DFT results

GGA-PBE run on Cr2AlO4 (chromium aluminum oxide) (I41/amd, tetragonal) finished: maximum local spin moment = 2.662 μ_B
r²SCAN run on intermetallic PtCo2Al6 (Immm, orthorhombic) (remark: doubtful: it includes the strain energy of another functional's geometry) finished: heat of formation = -0.47 eV per atom
revTPSS run on ordered Sn0.25Ge0.5Si0.25 (Cm, monoclinic), Cm ordering, 50% unlike pairs (remark: doubtful: it includes the strain energy of another functional's geometry) finished: heat of formation = 0.08 eV per atom
GGA-PBEsol run on Sn2TiSi3O12 (P2, monoclinic) (remark: doubtful) finished: hole eff. mass (directional harmonic avg.) = 6.008 m₀
TPSS run on Ti2Hf4C3N3 (Pm, monoclinic), strained +2.25% in shear between [001] and [010] finished: electronic density of states near the Fermi level (within about 0.4 eV) = 0.269 states/eV per atom
PET-OMat-S (machine-learned potential) run on intermetallic LiPtIn2 (Fm-3m, cubic) finished: shear modulus (VRH average) = 29.97 GPa, VRH Young's modulus = 80.38 GPa, elastic stiffness coefficient c11 = 101.0 GPa, elastic stiffness coefficient c12 = 75.90 GPa, elastic stiffness coefficient c44 = 52.94 GPa, ν_H = 0.341
GGA-PBEsol run on InAlO3 (indium aluminum oxide) (Cm, monoclinic), -3% biaxial (001) strain at constant perpendicular cell length (remark: doubtful) finished: E_strained − E_unstrained = 16.43 meV/atom
GGA-PBE run on ordered NiGe0.25Si0.75 (Pm, monoclinic), [100] axis strained uniaxially by +1.5% finished: mean atomic volume = 12.7 Å3/atom
r²SCAN run on SnGe3 (P-6m2), -2% biaxial strain in the (0001) plane finished: mean atomic volume = 25.0 Å3/atom
PET-OMat-S (machine-learned potential) run on ZrGeSi2O8 (P2/m, monoclinic), +2% equibiaxial strain in (100) finished: mean atomic volume = 9.9 Å3/atom
GGA-PBEsol run on NbTe2 (niobium ditelluride), 2D sheet finished: lowest zone-centre optic mode frequency (negative when imaginary) = 105.9 cm^-1
GGA-PBE run on MoTiSe2Te2 (Pm, monoclinic) finished: electronic density of states near the Fermi level (within about 0.4 eV) = 0.635 states/eV per atom
GGA-PBEsol run on intermetallic Fe2PtNi2 (I4mm, tetragonal) (remark: doubtful) finished: heat of formation = -0.07 eV per atom
SevenNet-l3i5 (machine-learned potential) run on NaO3 (sodium ozonide) (I4/mcm, tetragonal) finished: mean atomic volume = 12.8 Å3/atom; vs observed: NaO3 (Imm2): volume 13.33 Å³/atom (diffraction)
GGA-PBEsol run on intermetallic PdNi5Al6 (C2/m, monoclinic) finished: mean atomic volume = 12.2 Å3/atom
GGA-PBE run on TlCsAs2F12 (P-1, triclinic), -2.4% equibiaxial strain in (001) finished: mean atomic volume = 17.4 Å3/atom
GGA-PBE run on Pb2ZrHfO6 (R3m), +1.6% uniaxial strain along [0001], other dimensions held finished: E_strained − E_unstrained = 1.802 meV/atom, uniaxial stress σ (positive in tension) = 2.787 GPa
PET-MAD-S 1.6 (machine-learned potential) run on ordered Hg0.2Zn0.8S (I-4m2, tetragonal) finished: lowest zone-centre optic mode frequency (negative when imaginary) = 24.92 cm^-1
GGA-PBEsol run on ordered Sn0.5Ge0.5S2 (I-4, tetragonal), [100] axis strained uniaxially by +0.8% finished: conduction-band effective mass = 0.34 m₀
r²SCAN run on In2Ga3Sc3N8 (indium gallium scandium nitride) (Pm, monoclinic) finished: mean atomic volume = 13.5 Å3/atom
GGA-PBE run on CdPbO2 (cadmium lead oxide), 2D sheet finished: computed E_g = 1.48 eV
AM05 run on orthorhombic ruthenium diboride finished: electronic density of states near the Fermi level (within about 0.2 eV) = 0.216 states/eV per atom
GW (G0W0@PBEsol) run on Ge4SSe2Te (Pm, monoclinic) finished: computed E_g (direct) = 0.928 eV
GGA-PBEsol run on ScTaMgAs (scandium tantalum magnesium arsenide) (Pmmn, orthorhombic), in the unit cell of ScTaInAs finished: electronic density of states near the Fermi level (within about 0.2 eV) = 0.645 states/eV per atom
GGA-PBE run on Ni2InSb (P21), at 16 GPa finished: computed E_g = 0.00 eV
GGA-PBE run on Y2ZrO5 (C2/c), +0.75% biaxial strain in the (001) plane finished: E_strained − E_unstrained = 1.268 meV/atom, direction-averaged in-plane stress σ_ip (positive for tension) = 1.853 GPa
SCAN run on CdO (Fm-3m), at 8 GPa finished: mean atomic volume = 12.4 Å3/atom; vs observed: CdO (Fm-3m) at ambient pressure: volume 12.94 Å³/atom (diffraction)
PW91 run on Li2Se (lithium selenide) (Fm-3m, cubic) finished: computed E_g (direct) = 3.330 eV
GGA-PBE run on AlGa5P6 (aluminum gallium phosphide) (Cm, monoclinic), -1% equibiaxial strain in (100) finished: distance from P to its farthest first-shell neighbor = 2.383 Å, relative change in the (100) interplanar spacing = 0.440 %
PBE+D3(BJ) run on Ga3NSe3 (P-62m, hexagonal), pressurized to 1.5 GPa finished: mean atomic volume = 25.1 Å3/atom
MACE-MPA-0 (machine-learned potential) run on YAs (yttrium arsenide) (Fm-3m, cubic), in the unit cell of LaAs (remark: without LO-TO splitting) finished: highest-frequency Γ mode without LO–TO splitting = 87 cm^-1
rSCAN run on Nb3TiC2N2 (P3m1, trigonal) finished: electronic density of states near the Fermi level (within about 0.4 eV) = 0.484 states/eV per atom